formula & symmetry & system & lab value & theory & remark & result \\
\hline
ordered Ge$_{0.25}$Si$_{0.75}$ & P3m1 & - & - & PET-MAD-S 1.6 (machine-learned potential) & - & elastic constant C44 44.32 GPa; Poisson's ratio (Hill average) 0.238; Vickers hardness (empirical estimate) 8.048 GPa; longitudinal speed of sound in a polycrystal 7.030 km/s; transverse speed of sound in a polycrystal 4.123 km/s; elastic Debye temperature 495.1 K \\
AlNaSi & P4/nmm & biaxial ε$_∥$ = +0.5%, (110) plane & unstrained AlNaSi (P4/nmm): band gap 0 eV (a metal, no gap) & DFT (PBE) & - & calculated band gap 0.00 eV \\
Ni & - & (001)-layered antiferromagnetic order & Ni (fcc, Fm-3m): ordered moment 0.6 μB (for Ni, 0 K, neutron diffraction) & DFT (r2SCAN) & - & largest spin moment on one atom 0.263 μB \\
ordered Sn$_{0.5}$Ge$_{1.5}$SiN$_4$ & Pm & -1.5% [100] uniaxial strain, lateral dimensions fixed & - & HSE06@PBE & - & calculated smallest direct gap 3.677 eV \\
hcp Ag & - & -3.6% biaxial (0001) strain at constant perpendicular cell length & - & EAM (force field) & - & lowest optical phonon at the zone centre (negative if imaginary) 80.99 cm⁻¹ \\
GaSe & - & sheet, on the lattice of GaTe & - & PBE+D3(BJ) & - & electron affinity 5.28 eV \\
Co$_2$Mn$_2$ZrCa & Imm2 & biaxial ε$_∥$ = +1%, (001) plane & - & DFT (PBEsol) & - & longest distance from Zr to its first shell of neighbours 3.091 Å; strain normal to the (001) plane -1.069 % \\
SiC & P$\bar{6}$m2 & - & - & DFT (PBE) & doubtful: it includes the strain energy of another functional's geometry & energy relative to the P3m1 structure 1304 meV/atom \\
zincblende HfC & - & - & HfC (Fm-3m): bulk modulus 241 GPa (298 K) & LAK & - & bulk modulus 165 GPa \\
In$_3$Ni$_2$ & P$\bar{3}$m1 & 16 GPa & In3Ni2 (P-3m1) at ambient pressure: volume 17.65 Å³/atom (diffraction) & DFT (PBE) & - & volume 16.3 Å³/atom \\
AlSb & F-43m & -3.6% biaxial strain in the (001) plane, other dimensions held & - & DFT (PBE) & - & lowest optical phonon at the zone centre (negative if imaginary) 328.8 cm⁻¹ \\
HfSiC$_2$ & P3m1 & biaxial ε$_∥$ = +1.5%, (0001) plane & - & PET-MAD-S 1.6 (machine-learned potential) & - & energy relative to the unstrained cell 6.825 meV/atom; mean in-plane stress, positive in tension 5.317 GPa \\
half-Heusler MnNiSb & - & 10 GPa & MnNiSb (C1b, F-43m) at ambient pressure: saturation moment per atom 1.28 μB & DFT (PBEsol) & - & magnetic moment 1.33 μB/atom \\
CdLi$_6$Cl$_8$ & Fm$\bar{3}$m & - & - & PET-MAD-S 1.6 (machine-learned potential) & - & volume 18.5 Å³/atom \\
NiRuSi$_2$ & Pmc2$_1$ & - & - & DFT (PBEsol) & - & bulk modulus 210 GPa \\
tetragonal BaTiO3 & P4mm & - & volume 12.85 Å³/atom (diffraction) & DFT (PBEsol) & - & volume 12.8 Å³/atom \\